First-principles data

We ran r2SCAN+rVV10 on CsSbTe2 [R3m] and found that its bulk modulus B0 is 29 GPa. When orthorhombic RuTaO4 [#65] is calculated with r2SCAN (remark: the magnetic order is undecided), the largest site-resolved magnetic moment is 0.67 μ_B, the μ_0M_s is 0.18 T, the absolute value of the spin polarization at EF is 79 % and the ferromagnetic stabilization energy relative to the lowest competing magnetic order is 3.2 meV per magnetic atom. We ran HSE06 on Aurivillius-phase Bi2W2O9 [#60] and found that its calculated smallest direct gap is 3.80 eV, its calculated band gap including spin-orbit coupling is 3.68 eV, its density ρ is 8.62 g cm⁻³ and its decomposition energy (negative if stable) is -1 meV per atom. As measured, Bi2W2O9 (aurivillius-like) has a band gap of 3.0 eV. When the cubic LuTaOs2(110) surface [#225] is calculated with r2SCAN+rVV10, the surface energy per unit area is 2.84 J/m2. We ran r2SCAN on cubic MnAl3As4 [#215] and found that its bulk modulus B0 is 69 GPa. When orthorhombic La2Si3 [#63] is calculated with r2SCAN, the bulk modulus B0 is 79 GPa. When rhombohedral W3TeS5 [#160] (elements: metals) is calculated with r2SCAN, the minimum anti-site pair energy is 7.51 eV. We ran the study of adsorption in the RPA (on RPBE's orbitals and structures) on the rhombohedral Pt3Au(0001) surface [#166] and found that its RPA site-preference energy of CO (top minus best other site) is -0.12 eV. When tetragonal Gd2Ti2O5Se2 [#139] is calculated with r2SCAN, the magnetic moment is 0.00 μB per atom. We ran r2SCAN on tetragonal Rh2FeGa [#123] and found that its largest site-resolved magnetic moment is 3.40 μ_B, its μ_0M_s is 0.00 T, its absolute value of the spin polarization at EF is 0.00 % and its ferromagnetic stabilization energy relative to the lowest competing magnetic order is -42 meV per magnetic atom. We ran r2SCAN on K2Sn2O3 [Pnma] and found that its E_form is -1.57 eV/atom. When orthorhombic Lu2Ni2In [#65] is calculated with r2SCAN, the cell volume per atom is 19.0 A^3/atom. When monoclinic K2Rh3Te6 [#12] is calculated with r2SCAN+rVV10, the Wulff shape elongation is 1, the flatness of the equilibrium crystal shape is 1.54, the percentage of total facet area from the dominant form in the equilibrium morphology is 32 %, the area-weighted mean surface energy from the Wulff construction is 0.47 J/m2, the E_form (5 nm NP) is -0.512 eV/atom and the equilibrium morphology sphericity is 0.88. When In2Ti2Nb2N3 [P-3m1] is calculated with r2SCAN, the magnetic moment is 0.00 μB per atom. When triclinic PbLa7Cu16O32 [#1] is calculated with r2SCAN+U, the cell volume per atom is 11.9 A^3/atom. We ran r2SCAN on the monoclinic W35C37(110) surface [#8] and found that its surface energy per unit area is 3.38 J/m2. We ran r2SCAN on InAl2Sb3 [Cmc21] and found that its magnetic moment is 0.00 μB per atom. We ran r2SCAN on tetragonal CeBiHf6Si8O32 [#82] (remark: the magnetic order is undecided) and found that its magnetic moment is 0.01 μB per atom. We ran the RPA on parting layers (on PBEsol's orbitals, with r2SCAN+rVV10's spacing and relaxation) on monoclinic LiSn2O3(OH)3 [#8] and found that its RPA exfoliation energy is 60.3 meV Å⁻². When the (10-10) surface of Be7O6S [P63] is calculated with r2SCAN+rVV10 (remark: from the mean of two faces 0.5 eV apart), the semilocal ionization energy is 6.89 eV and the electron affinity χ from a semilocal functional is -0.05 eV. We ran r2SCAN+rVV10 on orthorhombic AgIn5Se8 [#51] and found that its calculated smallest direct gap is 0.44 eV. As measured, AgIn5Se8 (P-42m) has a band gap of 1.1 eV (polycrystal, UV-vis absorption edge). We ran r2SCAN+rVV10 on trigonal LiB38N38 [#147] and found that its modulus of elasticity in shear is 100 GPa and its modulus of elasticity is 245 GPa. We ran r2SCAN on orthorhombic K4Li3Tl2Ga3F18 [#71] and found that its energy gain upon hole self-trapping is 1.04 eV and its position of the hole polaron level relative to the valence band edge is 2.51 eV. We ran r2SCAN, initial state alone on hexagonal Zr5CN4 [#194] (element: N) and found that its site-averaged N 1s BE (initial-state approximation) is 397.16 eV and its span of 1s core-level energies over all nitrogen sites without final-state effects is 0.17 eV. We ran HSE06+MBD-FI on rhombohedral AlSiS3 [#148] (scheme: MBD-FI, parts: layers) and found that its interlayer binding energy (HSE06+MBD-FI) is 13.6 meV Å⁻². We ran HSE06 on tetragonal Cs3KAu2Br2 [#123] and found that its calculated band gap is 0.51 eV. When orthorhombic GaSi3C3N [#25] is calculated with r2SCAN, the cell volume per atom is 10.5 A^3/atom. We ran r2SCAN+rVV10 on tetragonal Sc2Ta2W3Re2 [#139] and found that its magnetic moment is 0.00 μB per atom. We ran r2SCAN on the monoclinic BaPd7ClF15(210) surface [#6] (remark: may be polar) and found that its surface energy per unit area is 0.52 J/m2. We ran r2SCAN+rVV10 on orthorhombic Pd3Au6Sn [#65] and found that its modulus of elasticity in shear is 38 GPa and its modulus of elasticity is 105 GPa. When Ta7Ni6 [R-3m] is calculated with r2SCAN, the magnetic moment is 0.00 μB per atom. We ran r2SCAN on rhombohedral scandium(III) telluride [#166] and found that its modulus of elasticity in shear is 15 GPa and its modulus of elasticity is 36 GPa.